Computed values

Compound & Symmetry & System & Method & Remark & Result & measured \\
\hline
HfMnSb₂ & P3̄m1 & (112̄0) surface plane, slab: large & DFT-r2SCAN & - & adsorption energy of O by r2SCAN -1.564 eV & - \\
Sr₂GaIrO₆ & C2/m & - & DFT-r2SCAN & the crystal is unstable & energy to give off O2 1.12 eV per molecule & - \\
Bi2(TeO3)3 & P21/c & - & HSEsol & - & computed least direct gap 4.06 eV; computed band gap with spin-orbit coupling 3.77 eV; density 6.73 g/cm³; energy above competing phases 46 meV/atom & - \\
Y3Ge5 & Fdd2 & - & DFT-r2SCAN & - & shear modulus 46 GPa; Young's modulus 116 GPa & - \\
CsYCdTe₃ & Cmcm & (130) surface plane & DFT-r2SCAN & - & surface energy 0.28 J/m2 & - \\
ZnGeTeO₆ & P4₂nm & - & r2SCAN+rVV10 & - & formation energy -1.51 eV/atom & - \\
CaTi₂N₃ & Immm & (010) surface plane & DFT-r2SCAN & - & adsorption energy of CO by r2SCAN -1.318 eV & - \\
Pt & Fm3̄m & - & DFT-r2SCAN & - & volume 15.3 Å³/atom & volume 15.09 Å³/atom (diffraction) \\
Ta₃Ag₂N & P4₁32 & - & DFT-r2SCAN & - & volume 14.9 Å³/atom & - \\
TiCrAs2 & P-3m1 & - & DFT-r2SCAN & - & formation energy -0.73 eV/atom & - \\
Ca3SbBO3 & P63/mmc & - & r2SCAN+rVV10 & - & density 3.47 g/cm³; energy above competing phases -37 meV/atom; cohesive energy 5.67 eV/atom & - \\
Cd₈Zn₈Te₁₂Se₃S & C2 & - & HSEsol & - & volume 29.0 Å³/atom & - \\
Sr₈Mn₁₅AgSb₁₆ & Cm & - & r2SCAN+rVV10 & - & density 5.36 g/cm³; energy above competing phases 9 meV/atom; cohesive energy 3.53 eV/atom; states at Fermi level 0.14 per eV per atom & - \\
Cu₂SiTeS₂ & Imm2 & - & DFT-r2SCAN & - & density 4.77 g/cm³; cohesive energy 3.83 eV/atom & - \\
BaCu2GeS4 & P3121 & (10-14) surface & DFT-r2SCAN & - & surface energy 0.56 J/m2 & - \\
Hf₃OsCu₂ & P4/mmm & - & DFT-r2SCAN & - & bulk modulus 165 GPa & - \\
CsCl-type ScSb & - & ISPIN = 1 & DFT-r2SCAN & - & volume 23.7 Å³/atom & ScSb (Fm-3m): volume 24.87 Å³/atom (diffraction) \\
Sc₂HfN₃ & I4/mmm & (001) surface plane & DFT-r2SCAN & - & adsorption energy of whole NH3 in r2SCAN -0.66 eV & - \\
FeSn₂(CN)₆ & P3̄ & - & r2SCAN+rVV10 & - & electrons' least distance to the next band, among the states near their edge 0.07 eV; electron mass in the lightest direction 1.81 mₑ; electron mass in the heaviest direction 3.76 mₑ; distance from the electrons' edge to the other spin's 0.00 eV; electrons' distance to the next band at their edge 0.18 eV; holes' least distance to the next band, among the states near their edge 0.01 eV & - \\
monoclinic HfO2 & P21/c & interstitial Au & r2SCAN, against HSE06's band edges & - & defect's donor level, below the conduction-band bottom 2.03 eV; defect's deepest level, from the nearer band edge 2.07 eV; defect's acceptor level, above the valence-band top 3.66 eV & - \\
Sc₂NbNi₉ & P4/mmm & - & DFT-r2SCAN & - & density 8.04 g/cm³; energy above competing phases 5 meV/atom; cohesive energy 5.05 eV/atom; states at Fermi level 0.34 per eV per atom & - \\
Pd6Ag3Ge & C2/m & - & DFT-r2SCAN & - & magnetic moment 0.00 μB/atom & - \\
T′-La₂CuO₄ & - & - & DFT-r2SCAN & - & shear modulus 65 GPa; Young's modulus 168 GPa & La2CuO4 (Cmce): shear modulus 62.92 GPa (ceramic, corrected to zero porosity), Young's modulus 152 GPa (ceramic, corrected to zero porosity) \\
HgGa4As4S & Cm & (11-4) surface & HSE06, as a correction to r2SCAN+rVV10 & - & ionisation energy by HSE06 5.42 eV; electron affinity by HSE06 at the most stable face 4.09 eV & - \\